Task: estimate the HSE06@PBE result for selenium (Se) (C2).
Answer: calculated band gap 1.01 eV
In experiments on Se (trigonal), the band gap is 1.8 eV (300 K, direct).

Task: estimate the PBE result for ordered Ge0.5Sn0.5O2 (Pmmm).
Answer: calculated band gap 0.76 eV

Task: estimate the PBE result for aluminium phosphate (AlPO4) (I-4).
Answer: calculated band gap 5.77 eV
As measured, AlPO4 (phase not stated) has an optical gap of 8.1 eV.

Task: estimate the r2SCAN result for the (100) surface of NiFe (C2) (8.1 Å film).
Answer: calculated band gap 0.00 eV

Q: What does HSE06@PBE give for ordered In0.5Ga0.5S0.5Se0.5 (R3m)?
A: The calculated band gap is 1.35 eV.

Q: What does PBE give for AgLiCl2 (R-3m)?
A: The calculated band gap is 2.46 eV.

Q: What does PBEsol give for Al2B2P3Sb (P1)?
A: The calculated band gap is 0.00 eV.

Q: What does PBEsol give for MnCoBi2Sb2 (Pm)?
A: The calculated band gap is 0.00 eV.

Q: What does HSE06 give for a thin (10-10)-oriented layer of magnesium telluride (MgTe) (about 7 Å thick, with S for the outermost Te)?
A: The calculated band gap is 2.20 eV.

Q: What does HSE06@PBE give for the (11-20) surface of K4HgP2 (R-3m) (8.4 Å film)?
A: The calculated band gap is 0.95 eV.

Q: What does HSE06@PBE give for the (010) surface of ordered Ga0.75Al0.25P0.5As0.5 (Cm) (7.9 Å film)?
A: The calculated band gap is 1.78 eV.

Task: estimate the PW91 result for a thin (100)-oriented layer of PtPd (about 9 Å thick ({111} on the underlying cubic axes), with Au for the outermost Pd).
Answer: calculated band gap 0.00 eV

Task: estimate the PBE result for the (0001) surface of D019 Ti3In (P63/mmc) (7.1 Å film).
Answer: calculated band gap 0.00 eV

Q: What does PBE give for the (010) surface of TaNb5P6 (Imm2) (10.0 Å film)?
A: The calculated band gap is 0.00 eV.

Q: What does PBEsol give for the (110) surface of MnFeNi (Pmmm) (4.0 Å film) (remark: doubtful)?
A: The calculated band gap is 0.00 eV.

Task: estimate the PBEsol result for the (001) surface of GeSiN2O (P21) (14.4 Å film).
Answer: calculated band gap 2.77 eV

Task: estimate the LDA result for the (11-20) surface of TiMo3C2N2 (P-3m1) (5.7 Å film).
Answer: calculated band gap 0.00 eV

Q: What does HSE06@PBE give for tin diselenide (SnSe2) (Fd-3m)?
A: The calculated band gap is 0.94 eV.
As measured, SnSe2 (P-3m1) has a band gap of 1.03 eV.

Q: What does PW91 give for Sr3Zr2SnO9 (Cmmm)?
A: The calculated band gap is 3.87 eV.

Q: What does optB88-vdW give for a two-dimensional (2D) nanosheet of HfSeTe (P3m1) (2 layers)?
A: The calculated band gap is 0.00 eV.

Q: What does PBEsol give for the (110) surface of YCu (Pm-3m) (14.7 Å film)?
A: The calculated band gap is 0.00 eV.
Experimentally, bulk YCu (B2 (CsCl type), Pm-3m) has a band gap of 0 eV (a metal, no gap).

Q: What does r2SCAN give for La2Sc8AlInN12 (C2/m)?
A: The calculated band gap is 0.99 eV.

Q: What does WC give for SrTiO3 (P4mm)?
A: The calculated band gap is 1.85 eV.
In experiments on SrTiO3 (perovskite), the band gap is 3.2 eV (indirect, approximate).

Task: estimate the PBE0 result for K2Na2OICl (I4mm).
Answer: calculated band gap 3.37 eV

Q: What does LDA give for CdZnSe2 (Cm)?
A: The calculated band gap is 0.81 eV.
Experiment gives CdZnSe2 (alloy, F-43m) a band gap of 2.1 eV (experimental value quoted from Adachi's 2009 compilation).

Task: estimate the MS2 result for SnGeSb2Te5 (Cm).
Answer: calculated band gap 0.00 eV

Task: estimate the rev-vdW-DF2 result for NiAs-type vanadium phosphide (P63/mmc).
Answer: calculated band gap 0.00 eV

Q: What does HSE06@PBE give for a two-dimensional (2D) nanosheet of SnPtS4 (P2/m) (3 layers)?
A: The calculated band gap is 1.84 eV.

Task: estimate the HSE03 result for the (010) surface of ordered GeS0.5Te0.5 (Cm) (6.0 Å film) (remark: doubtful: the cells may differ in a second way, such as a distortion that only some of them made, so their differences needn't come from the stated change).
Answer: calculated band gap 0.85 eV

Task: estimate the HSE06@PBE result for the (11-20) surface of wurtzite aluminum antimonide (6.5 Å film).
Answer: calculated band gap 1.18 eV
Experimentally, bulk AlSb (F-43m) has a band gap of 1.65 eV (indirect).

Task: estimate the PBEsol result for the (100) surface of cobalt monoboride (CoB) (Pnma) (5.1 Å film).
Answer: calculated band gap 0.00 eV
In the lab, bulk CoB (Pnma) shows a band gap of 0 eV (a metal, no gap).

Q: What does WC give for the (0001) surface of alpha-gallium(III) oxide (R-3c) (9.0 Å film)?
A: The calculated band gap is 2.86 eV.
Experimentally, bulk Ga2O3 (α, corundum, R-3c) has a band gap of 5.1 eV.